Hf2BSe MAX phase: theory against experiment

### Lattice constant c
| source | value | notes |
|---|---|---|
| experiment | 12.478 Å | - |
| r²SCAN | 12.51 Å | calculated |

### Lattice constant a
| source | value | notes |
|---|---|---|
| experiment | 3.523 Å | X-ray diffraction |
| experiment | 3.522 Å | - |
| r²SCAN | 3.533 Å | calculated |